First-principles data

1. Cd2PdCuP2 (P-6m2): DFT-HSE06 formation energy from the elements -0.09 eV atom⁻¹
2. InN (F-43m), under uniaxial strain of -1% in the [110] direction: PET-MAD-S 1.6 (machine-learned potential) energy difference ΔE with respect to the unstrained lattice 0.801 meV atom⁻¹, uniaxial tensile stress (negative in compression) -1.570 GPa
3. Ba3In2O6 (I4/mmm): DFT-r2SCAN a 4.203 Å, c 21.65 Å, calculated density 6.406 g/cc, mean NN distance 2.253 Å, minimum distance from In to its nearest neighbors 2.080 Å, distance from In to its farthest first-shell neighbor 2.138 Å [experiment: a = 4.187, c = 21.704 Å (diffraction)]
4. TiNi (Pnma), in the TiIr lattice: r2SCAN+rVV10 (remark: doubtful: the average over energy may be far from the value at the Fermi level itself, and can even change the other way) DOS near EF (about ±0.2 eV) 0.828 states/eV per atom
5. SnGe (I212121): DFT-PBEsol (remark: without LO-TO splitting) highest-frequency Γ mode without LO–TO splitting 243 cm⁻¹
6. ScTiCu (P4/nmm): DFT-HSE06 theoretical energy gap 0.00 eV
7. AuPt2Zn (I-4m2), biaxial ε∥ = -1%, (001) plane: DFT-r2SCAN cell volume per atom 15.4 Å3/atom
8. ordered In0.2Ga0.8Sb (I-4m2): DFT-r2SCAN theoretical minimum direct energy gap 0.228 eV
9. CaZnAsF (P4/nmm): DFT-PBEsol lowest q = 0 optical phonon frequency ν_opt (minus sign if imaginary) 81.12 cm⁻¹
10. Pb4CGe3 (P-4m2), -1.5% biaxial strain in the (001) plane: rev-vdW-DF2 cell volume per atom 29.3 Å3/atom
11. MgZnCdSnSe4 (I-4): DFT-HSE06 (remark: without LO-TO splitting) highest-frequency Γ mode without LO–TO splitting 254 cm⁻¹
12. BeCd3Te3S (Cm): AM05 theoretical minimum direct energy gap 1.057 eV
13. Ni2PdS4 (Cmmm): PBEsol+DMFT largest persistent d-electron local moment in the paramagnet 0.245 μB, largest equal-time local magnetic moment of any d shell 1.093 μB, quasiparticle mass enhancement 1/Z 1.491
14. Na2YAgI2Br4 (P1): r2SCANh theoretical energy gap 4.21 eV
15. Cu3Zn2Al (Cmmm), in the Au3Zn2Al lattice: DFT-HSE06 (remark: without LO-TO splitting) highest-frequency Γ mode without LO–TO splitting 194 cm⁻¹
16. ordered MgSiAs1.5P0.5 (C2): DFT-PBEsol (remark: doubtful) mean high-frequency relative permittivity 9.925, isotropically averaged refractive index n(λ → ∞) 3.150
17. ordered CaHf0.5Zr0.5GeO5 (P-1): DFT-HSE06 (remark: doubtful: two programs disagree under PBEsol) a 5.601 Å, cell length b 5.769 Å
18. BiInF6 (R-3): DFT-r2SCAN Debye temperature (elastic) 199.3 K
19. PbSi3CGe3 (R3m): r2SCAN+SOC cell volume per atom 20.6 Å3/atom
20. pyrite-type SiO2: AM05 (remark: without LO-TO splitting) highest-frequency Γ mode without LO–TO splitting 808 cm⁻¹ [experiment: SiO2 (rutile (stishovite), P42/mnm): highest zone-centre phonon 967 cm⁻¹ (Raman scattering)]
21. ordered Ge0.5Si0.5O2 (Cmmm): MACE-MPA-0+D3(BJ) (machine-learned potential) cell volume per atom 8.7 Å3/atom
22. YBiO4 (C2/c): DFT-PBEsol (remark: without LO-TO splitting) highest-frequency Γ mode without LO–TO splitting 615 cm⁻¹
23. Ti4CN3 (R-3m): DFT-r2SCAN resistivity ρ at 300 K 18.5 μΩ·cm
24. Sr2MnO3 (Immm): DFT-r2SCAN cell volume per atom 14.7 Å3/atom
25. Ba2HgP2 (I4/mmm): r2SCAN0 cell volume per atom 35.5 Å3/atom
26. CrCuTe4 (P2/m), +1.5% biaxial strain in the (100) plane: DFT-r2SCAN a 5.597 Å, cell length b 4.028 Å, c 7.346 Å, calculated density 6.276 g/cc, mean NN distance 2.670 Å, minimum distance from Cu to its nearest neighbors 2.582 Å
27. LuHgOS (Cmme): SevenNet-0 (machine-learned potential) lowest q = 0 optical phonon frequency ν_opt (minus sign if imaginary) -83.29 cm⁻¹
28. In2TeS (Pmn21): DFT-HSE06 theoretical energy gap 1.82 eV
29. ordered Mg0.75Hg0.25Se (Pm-3m): DFT-PBEsol DOS near EF (about ±0.4 eV) 0.113 states/eV per atom, Voigt–Reuss–Hill shear modulus 35.93 GPa, VRH Young's modulus 91.60 GPa, largest normal-mode wavenumber at the simulation cell's Brillouin-zone center 196.6 cm⁻¹, mixing energy relative to MgSe and HgSe in the Fm-3m structure 26.91 meV atom⁻¹, Poisson's ratio (Hill) 0.275
30. Ag2Al5 (C2/m): DFT-HSE06 lowest q = 0 optical phonon frequency ν_opt (minus sign if imaginary) 62.16 cm⁻¹
31. SrMgAuSi2 (I-4m2): DFT-PBEsol elastic stiffness coefficient c33 151.5 GPa, elastic stiffness coefficient c44 61.39 GPa, free-carrier plasma energy averaged over all directions 4.496 eV, ħω_p,ab 4.653 eV, ħω_p,c 4.164 eV, orientationally averaged ρλ figure of merit 19.92 10⁻¹⁶ Ω m²
32. C15 ZrCo2, under uniaxial strain of -1.6% in the [001] direction: DFT-r2SCAN cell volume per atom 13.3 Å3/atom [experiment: unstrained ZrCo2 (Fd-3m): volume 13.89 Å³/atom (diffraction)]